First-principles data

r2SCAN+D3(BJ) predicts that tetragonal CuSnO2 (space group P4mm) has a volume of 15.9 Å³ per atom.

PBEsol gives Sc5SeS5 (space group P-1) (remark: doubtful: it relaxed to a cell whose proportions differ from the given one's by over 8%) a volume of 18.9 Å³ per atom.

MACE-MPA-0 (machine-learned potential) gives monoclinic Pt2Ni8Ga (space group C2/m) a volume of 12.1 Å³ per atom.

Measurements on La3Ta2N6 (I4/mmm) find a volume of 15.38 Å³/atom (293 K, diffraction). r²SCAN gives tetragonal La3Ta2N6 (space group I4/mmm) a volume of 15.2 Å³ per atom.